DFT results

[HSE06] cubic LaMg4Y (F-43m, cubic), -4.5% biaxial strain in (110), no Poisson relaxation (remark: without LO-TO splitting): highest zone-center phonon frequency = 355 cm⁻¹
[GGA-PBEsol] trigonal AuCuGe2Lu2 (P3m1, trigonal): density of states within about 0.2 eV of the Fermi level = 0.159 states/eV per atom, shear modulus (Hill average) = 59.43 GPa, Young's modulus (Hill average) = 150.6 GPa, elastic constant C11 = 197.5 GPa, elastic constant C12 = 98.28 GPa, elastic constant C13 = 60.83 GPa
[r²SCAN] V2Ir3Mg (P4/mmm), on the lattice of V2Ir3Al: resistivity times mean free path, ρλ (along c) = 11.07 10⁻¹⁶ Ω m²
[LDA] orthorhombic BaCuSe3Y (Cmcm, orthorhombic) (remark: doubtful: it includes the strain energy of another functional's geometry): formation energy = -1.61 eV per atom
[LDA] orthorhombic BaCa5HfO8 (Immm, orthorhombic): formation energy = -3.49 eV per atom
[HSE06] orthorhombic C2Ge3Si6Sn (Fmm2, orthorhombic): longitudinal speed of sound in a polycrystal = 6.766 km/s, transverse speed of sound in a polycrystal = 3.929 km/s, elastic Debye temperature = 490.4 K
[r²SCAN+SOC] orthorhombic AlCuInZr (Pmmm, orthorhombic): volume = 17.8 Å³ per atom
[MS1] MoSi2-type PdTi2 (I4/mmm, tetragonal), -1.5% [100] uniaxial strain: computed band gap = 0.00 eV
[HSE06] SrSnS2 (Cm), on the lattice of SrSnSe2: mean distance to the nearest neighbour = 2.724 Å, mean distance from the S site to its 6 nearest neighbours = 3.117 Å
[r²SCAN] cubic Al2CoRh (Fm-3m, cubic): volume = 12.3 Å³ per atom
[GGA-PBEsol] tetragonal Co4FeGa3 (P4/mmm, tetragonal): lattice constant a = 2.836 Å, lattice constant c = 11.31 Å, density = 9.140 g/cm³, mean distance to the nearest neighbour = 2.446 Å
[r²SCAN] orthorhombic La2PdSi3 (Pmm2, orthorhombic), (001) plane strained biaxially by +3%: volume = 23.0 Å³ per atom
[GGA-PBEsol] Al4SbN3 (Cm): computed band gap = 0.00 eV
[mBEEF] trigonal In2Sn2Te5 (P-3m1, trigonal): computed band gap = 0.00 eV
[r²SCAN] tetragonal AgBr2Cl4Fr2Sb (I4/mmm, tetragonal): formation energy = -1.44 eV per atom
[SevenNet-l3i5 (machine-learned potential)] rhombohedral CaHMgP (R-3m, rhombohedral): elastic constant C44 = 34.91 GPa, Poisson's ratio (Hill average) = 0.244, longitudinal speed of sound in a polycrystal = 6.537 km/s, transverse speed of sound in a polycrystal = 3.804 km/s, elastic Debye temperature = 472.5 K
[PET-OMat-S (machine-learned potential)] tetragonal NbSnTi2 (P4/mmm, tetragonal): shear modulus (Hill average) = 52.66 GPa, Young's modulus (Hill average) = 137.4 GPa, elastic constant C11 = 167.0 GPa, elastic constant C12 = 111.7 GPa, elastic constant C13 = 76.30 GPa, elastic constant C33 = 194.5 GPa
[LDA] cubic Nb3Pd (Pm-3n, cubic): density of states within about 0.4 eV of the Fermi level = 1.091 states/eV per atom
[PET-MAD-S 1.6+D3(BJ) (machine-learned potential)] hexagonal KLiTe (P-6m2, hexagonal) (remark: without LO-TO splitting): highest zone-center phonon frequency = 353 cm⁻¹
[PET-OMat-S (machine-learned potential)] Sc3RuGaAl2Ge2 (Amm2): shear modulus (Hill average) = 64.48 GPa, Young's modulus (Hill average) = 159.2 GPa, Poisson's ratio (Hill average) = 0.234, longitudinal speed of sound in a polycrystal = 5.939 km/s, transverse speed of sound in a polycrystal = 3.498 km/s, elastic Debye temperature = 443.1 K
[r²SCAN] rhombohedral As5B2Ga2In (R3m, rhombohedral): density = 5.363 g/cm³, mean distance to the nearest neighbour = 2.252 Å, lattice constant a = 3.822 Å, lattice constant c = 47.76 Å, mean distance from the As site to its first shell of neighbours = 2.302 Å
[vdW-DF3-opt2] cubic MnMo2V (F-43m, cubic): longitudinal speed of sound in a polycrystal = 6.734 km/s, transverse speed of sound in a polycrystal = 3.594 km/s, elastic Debye temperature = 500.4 K
[MEAM (force field)] tetragonal aluminum nitride (AlN) (P42/mnm, tetragonal), -1.5% [110] uniaxial strain (remark: doubtful: it relaxed to a cell whose proportions differ from the given one's by over 8%): volume = 10.8 Å³ per atom [observed: unstrained AlN (P63mc): volume 10.43 Å³/atom (diffraction)]
[HSE06+BSE] rhombohedral InO12Sc6Y (R-3, rhombohedral), lattice fixed to that of Sc6YGaO12: binding energy of the lowest direct exciton = 0.808 eV, energy of the lowest bright exciton = 5.702 eV, refractive index at 589 nm with excitons = 2.095
[PET-OMAD-S (machine-learned potential)] monoclinic MgS6V2 (C2/m, monoclinic), (001) plane strained biaxially by -3%: volume = 21.5 Å³ per atom
[LDA] tetragonal AsGa4PSb2 (P-4m2, tetragonal), lattice fixed to that of In4PAsSb2: computed band gap = 0.00 eV
[HISS] tetragonal AuLiO2Te2Y2 (P-4m2, tetragonal), +0.8% [100] uniaxial strain: lowest optical phonon at the zone centre (negative if imaginary) = 33.84 cm⁻¹
[HISS] monoclinic Pt2S3Se2TaTe (Cm, monoclinic) (remark: doubtful: it includes the strain energy of another functional's geometry): energy of mixing from TaPt2S3Se3 and TaPt2S3Te3 in the Cm structure = -37.29 meV/atom
[HSE06] trigonal F6GaNb (P312, trigonal), +1.6% biaxial strain in (0001), no Poisson relaxation: computed band gap = 4.32 eV
[GGA-PBEsol] Ta2C (P-31m): volume = 13.6 Å³ per atom [observed: Ta2C (P-3m1): volume 13.77 Å³/atom (293 K, diffraction)]
[PET-OMat-S (machine-learned potential)] Cd3Hg5S6Se2 (P3m1) (remark: without LO-TO splitting): highest zone-center phonon frequency = 271 cm⁻¹
[GGA-PBEsol] trigonal As3B4Bi3Ga2 (P3m1, trigonal): bulk modulus = 81 GPa